Cs3RbNa2As2 (P3m1), (11-20) surface, 8.1 Å film by r²SCAN -> avg. NN distance r_NN 3.220 Å, slab thickness between the outermost nuclei 7.582 Å, shortest interatomic distance 2.871 Å
SrSbS2I(110) surface (P21/m), 8.4 Å film by HSE06 (remark: doubtful: the cells may differ in a second way, such as a distortion that only some of them made, so their differences needn't come from the stated change) -> γ_surf 0.1 J m⁻²
RbRuCl6 (R-3m), bromine on the chlorine site (Br_Cl), 1 in 24 by r²SCAN -> net magnetic moment of the simulation cell (spin only) 0.000 μB, maximum spin magnetic moment on a single atom 1.900 μB
Ca2LaInSe4 (P2/m) by r²SCAN -> average volume per atom 29 Å^3/atom
MoRh2Zn(110) surface (P4/mmm), 3.9 Å film by PBEsol -> γ_surf 2.6 J m⁻²
Zr3Cr2N5 (C2/m), (100) surface, 8.8 Å film by HSE12s -> total magnetic moment per atom 0.7 μB/atom
Mg2HfPt3 (P-3m1) by PBEsol -> density of states N(E) averaged over approximately E_F ± 0.4 eV 0.460 states/eV per atom
CaAs2 (Pnma), (001) surface, 5.2 Å film by HSE06 (remark: doubtful: it includes the strain energy of another functional's geometry) -> γ_surf 0.7 J m⁻²
Pd6Cu2Ge (C2/m), bismuth on the germanium site (Bi_Ge), 1 in 4 by PBEsol -> density of states N(E) averaged over approximately E_F ± 0.4 eV 0.595 states/eV per atom
CuHg2InS4 (Pmn21), lead on the copper site (Pb_Cu), 1 in 4 by PET-OMat-S (machine-learned potential) -> substitution energy 0.4 eV
YCo2Ga2 (I4/mmm) by PBEsol -> E_form -0.4 eV per atom
β-V2O5, aluminum on the vanadium site (Al_V) (4-fold site), 1 in 8 by r²SCAN+rVV10 -> calculated max. energy gap near E_F 0.517 eV, calculated ε(lowest unoccupied) − ε(highest occupied) 0.517 eV; vs measured: undoped V2O5 (orthorhombic layered (Pmmn)): optical gap = 2.3 eV (single crystal, 300 K, transmission EELS)